According to PBE+U, KSrVO₄ (potassium strontium vanadium oxide) in P2₁2₁2₁ has a V/N of 16.2 Å³/atom. In experiments on KSrVO4 (P212121), the volume is 15.72 Å³/atom (diffraction).
According to GGA-PBEsol, NiSi in Pmmn (+3.6% biaxial strain in the (010) plane) has a V/N of 11.5 Å³/atom. In experiments on unstrained NiSi (Pnma), the volume is 12.10 Å³/atom (diffraction).